Simulation summary

- Ca2 N8 Si5 (Pmn21, #31): an estimate of Ce³⁺'s light (r²SCAN+U ΔSCF and a learned potential's force constants) estimated Stokes shift of Ce³⁺ 0.37 eV, estimated width of each of Ce³⁺'s two emission bands at 300 K 242 meV
- orthorhombic Ca3AsN: HSE06 calculated band gap 1.70 eV